Simulation summary

NbXe8I7F56 (I4) | r2SCAN+rVV10 | energy of formation: -1.55 eV/atom
ordered PbSe0.25S0.75 (R-3m, #166) | r2SCAN+rVV10 | static permittivity that screens a point charge: 205.6
(021) CaHgCd2 surface (Cmcm, #63) | r2SCAN | surface energy: 0.67 J/m2
β-cobalt pyroarsenate (C2/m, #12) | r2SCAN | volume: 11.8 Å³/atom; vs measured: Co2As2O7 (P-1): volume 11.81 Å³/atom (295 K, diffraction)
(011) Cd(HF2)2 surface (Fddd, #70) | HSE06, as a correction to r2SCAN+rVV10 | ionisation energy by HSE06: 10.89 eV | electron affinity by HSE06 at the most stable face: 3.69 eV
PrNiGe (Pnma, #62) | r2SCAN | volume: 19.4 Å³/atom
phenakite-type dilithium molybdate | r2SCAN | volume: 13.4 Å³/atom; vs measured: volume 13.49 Å³/atom (150 K, diffraction)
YWN2 (P-1, #2) | r2SCANh | net moment: 0.00 μB/atom
arsenic(II) sulfide (C2/c, #15) | r2SCAN+rVV10 | density: 3.54 g/cm³ | energy above competing phases: -8 meV/atom | cohesive energy: 3.23 eV/atom; vs measured: As4S4 (realgar, P21/c): density 3.6 g/cm³ (given as specific gravity)
(20-21) PrPdPb surface (P-62m, #189) | r2SCAN | surface energy: 0.96 J/m2
ScMn2Al5 (I4/mmm), (116) surface | r2SCAN | surface energy: 1.60 J/m2
La6P5 (C2/m) | r2SCAN+rVV10 | density: 5.04 g/cm³ | energy above competing phases: -10 meV/atom | cohesive energy: 5.58 eV/atom | states at Fermi level: 0.42 per eV per atom
Sc2InS4 (Fd-3m), neutral S vacancy, S-rich | r2SCAN | defect formation energy: 2.83 eV
(110) LaCuTeS surface (P2_1/c, #14) | r2SCAN | surface energy: 0.55 J/m2
ordered In0.75Ga0.25P (I-42m, #121) | r2SCAN | volume: 24.3 Å³/atom
NaInS2 (R-3m) | r2SCAN+rVV10 | volume: 20.6 Å³/atom; vs measured: volume 20.76 Å³/atom (diffraction)
Sr4Ti3Nb2O15 (R-3m, #166) | HSE06 | calculated least direct gap: 3.19 eV
SnSe2 (P21/c) | rev-vdW-DF2 | net moment: 0.00 μB/atom
(H3O)UVO6 (P2_1/c, #14) | r2SCAN+rVV10 | volume: 11.4 Å³/atom
(11-23) Sb4S3 surface (R-3m, #166) | r2SCAN+rVV10 | surface energy: 0.49 J/m2
Sm2Ti2O7 (Fd-3m) | r2SCAN+rVV10 | energy of formation: -3.67 eV/atom
ordered ZnSnAs1.5P0.5 (C2, #5) | r2SCAN+rVV10 | volume: 24.3 Å³/atom
YO (Fm-3m), no spin | r2SCAN+rVV10 | energy of formation: -3.07 eV/atom
KIn2Sb2 (P6_3/mmc, #194) | r2SCAN+rVV10 (remark: with most of the surface rearranged) | mean surface energy of the equilibrium shape: 0.38 J/m² | share of the equilibrium shape on its main form of face: 51 % | flatness of the equilibrium shape: 1 | elongation of the equilibrium shape: 1.29 | sphericity of the equilibrium shape: 0.96 | formation energy of a 5 nm particle: -0.213 eV per atom
Ti24BN15 (R3, #146), no spin | r2SCAN | calculated band gap: 0.00 eV
Mn3Fe3Ga2 (Pmmm, #47) | r2SCAN | largest atomic moment: 3.41 μB | magnetisation: 0.00 T | size of the spin polarisation at Fermi level: 0.00 % | lead of parallel spins over the best other order: -14 meV per magnetic atom
(010) BeGeN2 surface (Pna2_1, #33), against: GaN | band alignment (HSE06, as a correction to r2SCAN+rVV10) | barrier for electrons from GaN by HSE06: 1.33 eV | barrier for holes from GaN by HSE06: 0.48 eV | limiting barrier from GaN by HSE06: 0.48 eV
B2AsP (I-42d) | G₀W₀@r2SCAN (with r2SCAN's spin-orbit coupling added) | calculated least direct gap by G0W0 with spin-orbit coupling: 2.21 eV | calculated excess of the least direct gap over the band gap by G0W0 with spin-orbit coupling: 0.20 eV
perovskite CaRhO3 | r2SCAN | shear modulus: 76 GPa | Young's modulus: 201 GPa
CuGaGeS4 (I-4, #82) | r2SCAN | energy of formation: -0.58 eV/atom
CeNi2Ga (Pnma) | r2SCAN+rVV10 | energy of formation: -0.47 eV/atom
Mg3Ga2S6 (R3, #146) | G₀W₀@r2SCAN (with r2SCAN's spin-orbit coupling added) | calculated least direct gap by G0W0 with spin-orbit coupling: 3.97 eV | calculated excess of the least direct gap over the band gap by G0W0 with spin-orbit coupling: 0.00 eV